Within r²SCAN, orthorhombic intermetallic ZrAuZnSn [Pmmm] is found to have an electron-phonon interaction constant lambda of 0.419 and an electron mean free path (EMFP) at room temperature of 8.368 nm.

Within PBEsol, monoclinic La4N2S3 [C2/c] is found to have an E_form of -1.98 eV atom⁻¹.

Within r²SCAN+D3(BJ), monoclinic BiSb3Se6 [Cm] is found to have an effective mass of electrons of 0.16 mₑ.

Within HSE06+D3(BJ), tetragonal hafnium selenide Hf3Se2 [I4/mmm] is found to have a mean atomic volume of 19.7 A^3/atom.

Within r²SCAN, orthorhombic calcium magnesium cadmium oxide CaMg2CdO4 [Cmmm] (-1.5% isotropic strain within the (001) plane) is found to have a mean atomic volume of 11.4 A^3/atom.

Within HSE06, triclinic ordered InAl0.5Ga0.5Se3 [P1] (2 GPa) is found to have a computed electronic band gap of 1.96 eV.

Within r²SCAN+rVV10, Pt2Te2Cl3F [P1] is found to have an effective mass of electrons of 0.58 mₑ.

tetragonal zinc indium tin nitride ZnIn6SnN8 [P-42m] was studied in mBJ, where its computed minimum direct band gap equals 0.439 eV.

cubic IrPS [P213] (uniaxial [001] strain of +3.6%) was studied in PBEsol, where its mean atomic volume equals 15.3 A^3/atom.

orthorhombic intermetallic HfTaPt4 [Pmmm] was studied in HSE06, where its mean atomic volume equals 16.6 A^3/atom.

monoclinic BaSbAuTe3 [P21/m] was studied in PBEsol, where its softest optical mode frequency at q = 0 (negative if unstable) equals 26.96 cm^-1.

As measured, GaAs (P63mc) has a highest zone-centre phonon of 267 cm⁻¹ (nanostructure, Raman scattering at room temperature). 2H-gallium(III) arsenide ([0001], [11-20] shear strain component = +6.75%) was studied in LDA (remark: without LO-TO splitting), where its highest phonon wavenumber at q = 0 (without LO–TO splitting) equals 276 cm^-1.